| formula | space group | system | functional | remark | average volume per atom [Å³/atom] | experimental value |
|---|---|---|---|---|---|---|
| Ni3CoSi4 | #26 | +2.4% (001) biaxial strain | SevenNet-l3i5 (machine-learned potential) | - | 12.4 | - |
| Zn4S3O | Cm | - | vdW-DF2 | - | 19.7 | - |
| GaInY2O6 | #187 | pressurized to 4 GPa | DFT (PBE) | - | 13.3 | - |
| TiWO4 | #65 | - | PET-MAD-S 1.6 (machine-learned potential) | - | 10.8 | - |
| orthorhombic tridymite (SiO2) | #20 | -1% (001) biaxial strain | Vashishta (force field) | - | 14.1 | unstrained SiO2 (C2221): volume 15.08 Å³/atom (diffraction) |
| WCd2ZnN4 | #7 | - | DFT (PBEsol) | - | 14.1 | - |
| CuPt-ordered In0.5Ga0.5Sb | - | -1.2% (0001) biaxial strain | TPSS | - | 32.1 | - |
| CrZr2B2 | #127 | - | DFT (PBE) | not the ground state | 13.1 | - |
| ordered In0.5Ga0.5N | #156 | - | DFT (PBEsol) | - | 13.4 | - |
| NbVS4 | #65 | pressurized to 4 GPa | DFT (PBEsol) | - | 17.6 | - |
| HgAsSe2 | #166 | - | DFT (PBE) | - | 23.9 | - |
| GeSi2 | #164 | - | SevenNet-0 (machine-learned potential) | - | 21.3 | - |
| TaPt2Se6 | P-3m1 | - | rev-vdW-DF2 | - | 21.9 | - |
| Al2Ta3Ti3C4 | #156 | - | MACE-MPA-0 (machine-learned potential) | - | 13.0 | - |
| PbGeP2 | P3m1 | -3.6% biaxial strain in the (0001) plane | PET-OMat-S+D3(BJ) (machine-learned potential) | - | 25.1 | - |
| Heusler MnRh2Sn | Fm-3m | - | r2SCAN+rVV10 | - | 15.1 | volume 15.27 Å³/atom (diffraction) |